Computed values

- B2 rhodium aluminide (Pm-3m, no. 221): PBEsol atomic volume 13.1 Å³/atom
- Rh3B2 (R-3c, no. 167): r2SCAN atomic volume 11.4 Å³/atom
- Sc3ZrN4 (Cmmm, no. 65): r2SCAN atomic volume 11.5 Å³/atom
- Cu4Mg2HfTiO8 (C2): r2SCAN atomic volume 11.9 Å³/atom
- CdZn3In4 (I4/mmm, no. 139): r2SCAN+rVV10 atomic volume 20.8 Å³/atom
- yttrium antimonide (F-43m, no. 216): r2SCAN+rVV10 atomic volume 41.2 Å³/atom; vs observed: YSb (Fm-3m): volume = 29.28 Å³/atom (diffraction)
- LiAgAl2Te4 (Pc): r2SCAN atomic volume 30.5 Å³/atom
- HgGe22P6H6 (R-3, no. 148): r2SCAN atomic volume 24.1 Å³/atom
- CdIn2Cl6 (P312, no. 149): r2SCAN+rVV10 atomic volume 29.1 Å³/atom
- Zn4B6O13 (I-43m, no. 217): r2SCAN atomic volume 9.1 Å³/atom; vs observed: volume = 9.07 Å³/atom (180 K, diffraction)
- Mg2GeS4 (Pnma, no. 62): r2SCAN atomic volume 20.6 Å³/atom
- Li4Ir (I4/m, no. 87): PBEsol atomic volume 13.7 Å³/atom
- LiCrN2 (I-42d, no. 122): SCAN atomic volume 10.9 Å³/atom
- Mo3C2 (Fddd, no. 70): r2SCAN atomic volume 11.6 Å³/atom
- cobalt rhodite (Fd-3m, no. 227): r2SCAN+U atomic volume 11.1 Å³/atom
- Ga3AlO6 (R3, no. 146): r2SCAN atomic volume 9.3 Å³/atom